DFT results

Measurements on ZnS (phase not stated) find a formation enthalpy of -205.6 kJ/mol (298 K). 4H-ZnS was studied in PBEsol (remark: doubtful: it includes the strain energy of another functional's geometry), where its E_form equals -0.81 eV/atom.
WNbCo2O8 [C2/m, no. 12] was studied in PBE+U, where its E_form equals -2.06 eV/atom.
Within revPBE+SOC, a 2D sheet of MoSe2 is found to have an E_form of -0.64 eV/atom.
PtRuBe2 [P4/mmm, no. 123] was studied in PET-OMAD-S (machine-learned potential), where its E_form equals -0.49 eV/atom.
HfGeO4 [P-4m2, no. 115] was studied in r²SCAN (remark: doubtful: it includes the strain energy of another functional's geometry), where its E_form equals -2.60 eV/atom.
Within PET-MAD-S 1.6 (machine-learned potential), Mg2Ag2CS [P4mm, no. 99] is found to have an E_form of 0.01 eV/atom.
Pb3Ti2SiO9 [P4/mmm] was studied in PBEsol, where its E_form equals -2.26 eV/atom.
Within PET-MAD-S 1.6 (machine-learned potential), Ga2NP [Cm, no. 8] is found to have an E_form of -0.41 eV/atom.
Within PET-MAD-S 1.6 (machine-learned potential), Cu2AsF [P-4m2] is found to have an E_form of -0.47 eV/atom.
Within r²SCAN, SnNbSr2O6 [P4/mmm, no. 123] (remark: doubtful: it includes the strain energy of another functional's geometry) is found to have an E_form of -2.74 eV/atom.
Sr2GaNbO6 [P4/mmm] was studied in MACE-MPA-0 (machine-learned potential), where its E_form equals -2.77 eV/atom.
Y2ZrNi4Si6 [I4/mmm] was studied in PBE, where its E_form equals -0.67 eV/atom.
Cd2TaScAs2 [F222, no. 22] was studied in PBE+SOC (remark: doubtful: it includes the strain energy of another functional's geometry), where its E_form equals -0.05 eV/atom.
Within MACE-MPA-0 (machine-learned potential), Ga2InScO6 [R3, no. 146] is found to have an E_form of -2.31 eV/atom.
Within SevenNet-l3i5 (machine-learned potential), TiZr2N2O [I4/mmm, no. 139] is found to have an E_form of -1.89 eV/atom.
CoIrGe2 [P21, no. 4] was studied in LDA (remark: doubtful: it includes the strain energy of another functional's geometry), where its E_form equals -0.23 eV/atom.
ordered GaAs0.75P0.25 [P-43m, no. 215] was studied in r²SCAN, where its E_form equals -0.47 eV/atom.
Within vdW-DF-cx, CdAu4K2S4 [Ibam, no. 72] is found to have an E_form of -0.60 eV/atom.
Pb7S4Se3 [R-3m, no. 166] (R-3m ordered phase, 43% dissimilar pairs) was studied in SCAN (remark: doubtful: it includes the strain energy of another functional's geometry), where its E_form equals -0.61 eV/atom.
MnMo2CoGe2 [P3m1] was studied in PBEsol, where its E_form equals -0.06 eV/atom.
Within PET-OMAD-S (machine-learned potential), SnPbSTe [Pmm2, no. 25] is found to have an E_form of -0.35 eV/atom.
VPbSe3 [Pm-3m, no. 221] was studied in PBEsol (remark: not the ground state), where its E_form equals -0.28 eV/atom.
Within MACE-MPA-0 (machine-learned potential), Ti12In2SnSi [P-6m2] is found to have an E_form of -0.24 eV/atom.
Measurements on TiS2 (P-3m1) find a formation enthalpy of -400.8 kJ/mol (298.15 K). Within LDA, TiS2 [P63mc] (remark: doubtful: it includes the strain energy of another functional's geometry) is found to have an E_form of -1.46 eV/atom.
Experimentally, TiCu (P4/nmm) has a formation enthalpy of -22.2 kJ/mol (powder, calorimetry). Within PET-MAD-S 1.6 (machine-learned potential), TiCu [Cmcm, no. 63] (remark: doubtful: it relaxed to a cell whose proportions differ from the given one's by over 8%) is found to have an E_form of -0.08 eV/atom.
Within LDA, RbCuPb2Cl6 [P4/mmm] is found to have an E_form of -0.90 eV/atom.
W3ZrO8 [P-4m2, no. 115] was studied in revPBE (remark: doubtful: it includes the strain energy of another functional's geometry), where its E_form equals -1.92 eV/atom.
Within PET-MAD-S 1.6 (machine-learned potential), ScVMo2 [P2/m] is found to have an E_form of 0.10 eV/atom.
K2PdAgF6 [Fm-3m] was studied in PBEsol, where its E_form equals -1.86 eV/atom.
ordered RuGe0.25Si0.75 [R3, no. 146] was studied in SCAN (remark: doubtful: it includes the strain energy of another functional's geometry), where its E_form equals -0.61 eV/atom.
Within LDA+SOC, ordered Hg0.8Cd0.2Se0.2Te0.8 [R3m, no. 160] (remark: doubtful: it includes the strain energy of another functional's geometry) is found to have an E_form of -0.19 eV/atom.
Within MS2, Mg2GeTiO6 [Cc] (remark: doubtful: it includes the strain energy of another functional's geometry) is found to have an E_form of -2.53 eV/atom.